Computed values

In experiments on MnTe (P63/mmc), the ordered moment is 4.62 μB (for Mn, at 2 K, by neutron diffraction, on a single crystal).
Task: estimate the DFT (PBEsol) result for MnTe (space group P63/mmc).
Answer: Fermi velocity averaged over the Fermi surface 3.233 10⁵ m/s and largest atomic spin magnetic moment 3.573 μB

Task: estimate the DFT (PBEsol) result for TaNbAsP (space group Imm2).
Answer: Fermi velocity averaged over the Fermi surface 3.400 10⁵ m/s

Q: What does DFT (PBEsol) give for α-Ta2C (space group P-3m1) (remark: doubtful)?
A: The Fermi velocity averaged over the Fermi surface is 4.005 10⁵ m/s.

Q: What does DFT (PBE) give for ordered TiSi$_{0.5}$Ge$_{0.5}$ (space group C2/m) ((001) plane strained biaxially by +2%) (remark: doubtful)?
A: The Fermi velocity averaged over the Fermi surface is 3.607 10⁵ m/s.

Q: What does DFT (PBE) give for B2 RuSi (at the lattice parameters of RuAl) (remark: doubtful)?
A: The Fermi velocity averaged over the Fermi surface is 8.019 10⁵ m/s.

Task: estimate the DFT (PBE) result for intermetallic MoAg (space group Cmmm) (remark: doubtful).
Answer: Fermi velocity averaged over the Fermi surface 5.050 10⁵ m/s

Task: estimate the TPSS result for HfZrN2 (space group P-6m2) (remark: doubtful).
Answer: Fermi velocity averaged over the Fermi surface 4.906 10⁵ m/s

Q: What does DFT (PBE) give for intermetallic InAl$_{2}$ (space group I4/mmm) (pressurized to 4 GPa) (remark: doubtful)?
A: The Fermi velocity averaged over the Fermi surface is 11.71 10⁵ m/s.

Task: estimate the rVV10 result for AlGa (space group P4/mmm) (at 8 GPa).
Answer: Fermi velocity averaged over the Fermi surface 15.09 10⁵ m/s

Q: What does DFT (PBEsol) give for intermetallic RhCo$_{3}$ (space group R-3m)?
A: The Fermi velocity averaged over the Fermi surface is 2.862 10⁵ m/s, the largest atomic spin magnetic moment is 1.740 μB, the direction-averaged ω$_{p}$ is 6.584 eV, the intraband plasma frequency ω$_{p}$ (E ∥ ab) is 6.836 eV, the ω$_{p}$ ∥ c is 6.048 eV and the direction-averaged ρλ is 5.535 10⁻¹⁶ Ω m².

Q: What does DFT (PBEsol) give for L12 PdCu3 (space group Pm-3m) (remark: doubtful)?
A: The Fermi velocity averaged over the Fermi surface is 6.226 10⁵ m/s.

Task: estimate the rSCAN result for bcc W.
Answer: Fermi velocity averaged over the Fermi surface 8.530 10⁵ m/s

Q: What does DFT (PBEsol) give for rock-salt AgF (+1% biaxial strain in (110), no Poisson relaxation)?
A: The Fermi velocity averaged over the Fermi surface is 2.119 10⁵ m/s, the strain energy E$_{s}$ is 0.780 meV/atom and the half-trace of the in-plane stress tensor (compression negative) is 1.457 GPa.

Task: estimate the DFT (r2SCAN) result for the hafnium molybdenum nitride HfMoN$_{2}$ (space group P-6m2) (remark: doubtful).
Answer: Fermi velocity averaged over the Fermi surface 2.743 10⁵ m/s

Task: estimate the DFT (PBE) result for L10 NiCu ((001) plane strained biaxially by -2.4%).
Answer: Fermi velocity averaged over the Fermi surface 3.050 10⁵ m/s and strain energy E$_{s}$ 8.135 meV/atom

Q: What does DFT (PBE) give for PdCoOS (space group R3m) ((11-20) plane strained biaxially by -2%)?
A: The Fermi velocity averaged over the Fermi surface is 3.094 10⁵ m/s, the strain energy E$_{s}$ is 11.21 meV/atom and the half-trace of the in-plane stress tensor (compression negative) is -6.999 GPa.

Q: What does DFT (PBE) give for intermetallic Hf$_{2}$AgCd (space group P4mm) ((001) plane strained biaxially by +3%)?
A: The Fermi velocity averaged over the Fermi surface is 5.241 10⁵ m/s, the strain energy E$_{s}$ is 9.021 meV/atom and the half-trace of the in-plane stress tensor (compression negative) is 2.576 GPa.

Task: estimate the DFT (r2SCAN) result for Ti (space group P6/mmm).
Answer: Fermi velocity averaged over the Fermi surface 2.246 10⁵ m/s

Q: What does WC give for LaScCO (space group R3m)?
A: The Fermi velocity averaged over the Fermi surface is 2.348 10⁵ m/s.

Task: estimate the DFT (PBE) result for intermetallic RuCoAl$_{2}$ (space group Fm-3m).
Answer: Fermi velocity averaged over the Fermi surface 4.780 10⁵ m/s

Task: estimate the DFT-LDA result for FeAl2 (space group I4/mmm) (on the lattice of RuAl2).
Answer: Fermi velocity averaged over the Fermi surface 1.867 10⁵ m/s

Task: estimate the BLYP result for Sn2PbSi (space group P-4m2).
Answer: Fermi velocity averaged over the Fermi surface 5.437 10⁵ m/s, modulus of rigidity (Hill average) 18.01 GPa, VRH Young's modulus 45.26 GPa, elastic modulus C$_{11}$ 56.26 GPa, elastic modulus C$_{12}$ 14.03 GPa and elastic modulus C$_{13}$ 22.42 GPa

Q: What does DFT-LDA give for intermetallic TiRu (space group Pm-3m) (at the lattice parameters of ZrRu) (remark: doubtful)?
A: The Fermi velocity averaged over the Fermi surface is 5.209 10⁵ m/s.

Q: What does DFT (PBEsol) give for Heusler MnFe$_{2}$Al (remark: not the ground state)?
A: The Fermi velocity averaged over the Fermi surface is 1.185 10⁵ m/s and the largest atomic spin magnetic moment is 2.191 μB.